Calculated properties

Crystal	Symmetry	System	expt.	Theory	Remark	Result
Mn2IrCo	C2/m	-	-	PET-OMat-S (machine-learned potential)	not the ground state	isotropic shear modulus μ (Hill approximation) 124.2 GPa; VRH-averaged elastic modulus E 279.1 GPa; Poisson's ratio (Voigt–Reuss–Hill average) 0.123; polycrystalline longitudinal sound velocity 4.758 km/s; aggregate shear-wave velocity V_S 3.119 km/s; Debye temperature from elastic wave velocities 447.6 K
InGa3Te4	P3m1	-	-	LDA	doubtful: the gap is so narrow that the bands may be inverted	hole effective mass (harmonic mean over directions) 0.109 mₑ
RuCoNiGe6	Imm2, no. 44	-	-	PW91	-	density of states N(E) averaged over approximately E_F ± 0.2 eV 0.435 states/eV per atom
ScCu2InO4	C2/m, no. 12	(010) plane strained biaxially by -1.5%	-	LDA	-	volume per atom 13 Å³ per atom
WSeTe	P3m1	-	-	HSE06	-	calculated direct band gap 0.942 eV
zinc-blende carborundum	-	-	electron mass 0.31 m_e (zincblende)	rev-vdW-DF2	-	electron effective mass m* 0.30 mₑ
InGaN2	P-4m2, no. 115	-	In0.5Ga0.5N (alloy, wurtzite, P63mc): band gap 1.75 eV (film, 295 K, optical absorption)	WC	-	calculated band gap E_g 0.4 eV
rhombohedral potassium niobium oxide	-	-	-	HSE06@PBE	-	calculated direct band gap 4.846 eV
TaSbSe5	I4mm, no. 107	-	-	MACE-MPA-0 (machine-learned potential)	-	volume per atom 47 Å³ per atom
HfVO4	P21/c, no. 14	-	-	MACE-MPA-0 (machine-learned potential)	-	isotropic shear modulus μ (Hill approximation) 95.42 GPa; VRH-averaged elastic modulus E 249.7 GPa; Poisson's ratio (Voigt–Reuss–Hill average) 0.308; polycrystalline longitudinal sound velocity 6.996 km/s; aggregate shear-wave velocity V_S 3.684 km/s; Debye temperature from elastic wave velocities 542.5 K
Rh3Si2	P-3m1, no. 164	(0001) plane strained biaxially by -2%	-	WC	-	density of states N(E) averaged over approximately E_F ± 0.2 eV 0.248 states/eV per atom
PbCo2CO	Fmmm	on the lattice of BaCo2CO	-	PBE	-	average nearest-neighbor distance 2.067 Å; average nearest-neighbor distance at the 16-coordinate Pb site 3.271 Å
ZrTiSi4	Amm2, no. 38	-	-	PBEsol	-	a-axis lattice constant 3.608 Å; lattice parameter b 3.594 Å; c-axis lattice parameter 14.01 Å; density 4.596 g cm⁻³; average nearest-neighbor distance 2.528 Å; shortest center-to-vertex distance in the Si coordination polyhedron 2.401 Å
InAlAsSb	R3m, no. 160	-	-	PBE	doubtful	density of states N(E) averaged over approximately E_F ± 0.2 eV 0.034 states/eV per atom
Ta4WZr2C7	Cm	-	-	PET-MAD-S 1.6 (machine-learned potential)	-	lowest zone-center optical phonon frequency (negative if imaginary) 58.41 cm⁻¹
AlAs (aluminium arsenide)	-	-	band gap 2.16 eV (cubic, indirect)	HSE06@PBE	-	calculated band gap E_g 2.1 eV